{"compound": "RhMnCu₃O₅", "space_group": "P2/m, #10", "method": "DFT-r2SCAN", "largest spin moment on one atom [μB]": 3.830}
{"compound": "monoclinic CrKF₃", "system": "-1.6% equibiaxial strain in (001)", "method": "DFT-PBE", "largest spin moment on one atom [μB]": 3.709, "energy relative to the unstrained cell [meV/atom]": 2.595, "mean in-plane stress, positive in tension [GPa]": -1.504, "experimental value": "CrKF3 (C2/m): ordered moment = 3.34 μB (for Cr, at 10 K, by neutron diffraction, on a polycrystal)"}
{"compound": "NiBa₃O₄F", "space_group": "I4/mcm, #140", "method": "DFT-r2SCAN", "largest spin moment on one atom [μB]": 1.850}
{"compound": "VTi₂Hf₂N₅", "space_group": "Imm2, #44", "method": "DFT-PBEsol", "remark": "doubtful", "largest spin moment on one atom [μB]": 0.292}
{"compound": "NiCoF₄", "space_group": "Cmmm, #65", "system": "(001) plane strained biaxially by +3.6%, remaining dimensions unchanged", "method": "DFT-PBEsol", "largest spin moment on one atom [μB]": 2.607}
{"compound": "VOCl", "system": "sheet, +1% biaxial strain in its plane", "method": "DFT-r2SCAN", "largest spin moment on one atom [μB]": 1.879, "energy relative to the unstrained cell [meV/atom]": 1.673, "mean in-plane stress, positive in tension [N/m]": 1.523}
{"compound": "Mn₂LuCaO₆", "space_group": "Pmc2₁, #26", "method": "DFT-r2SCAN", "largest spin moment on one atom [μB]": 3.390}
{"compound": "Fe4Ti4Si7", "space_group": "I4/mmm", "method": "DFT-PBE", "largest spin moment on one atom [μB]": 0.960}
{"compound": "CaVPt", "space_group": "Pbcm", "method": "DFT-PBE", "largest spin moment on one atom [μB]": 1.200}
{"compound": "OsTl₂Br₆", "space_group": "Fm3̄m, #225", "method": "HSEsol", "largest spin moment on one atom [μB]": 1.227}
{"compound": "V₂LiO₄", "space_group": "P2₁/m, #11", "system": "uniaxial strain ε = -4.5% along [001]", "method": "DFT-r2SCAN", "largest spin moment on one atom [μB]": 1.453}
{"compound": "Ni₂CoLa₃", "space_group": "Pnma, #62", "method": "DFT-PBE", "largest spin moment on one atom [μB]": 0.000}
{"compound": "Pb2FeTaO6", "space_group": "P4/mmm", "system": "+2.4% biaxial strain in the (001) plane, other dimensions held", "method": "DFT-HSE06", "remark": "not the ground state", "largest spin moment on one atom [μB]": 4.079, "experimental value": "unstrained Pb2FeTaO6 (alloy, R3m): ordered moment = 3.08 μB (for Fe, 10 K, neutron powder diffraction)"}
{"compound": "BiMn2AsO6", "space_group": "R3", "system": "on the lattice of BiMn2SbO6", "method": "DFT-PBE", "largest spin moment on one atom [μB]": 3.697}
{"compound": "V₆HfSc₃Si₆", "space_group": "Amm2, #38", "method": "DFT-PBE", "largest spin moment on one atom [μB]": 0.400}
{"compound": "In₂Co₂₁B₆", "space_group": "Fm3̄m, #225", "method": "DFT-PBE", "largest spin moment on one atom [μB]": 1.750}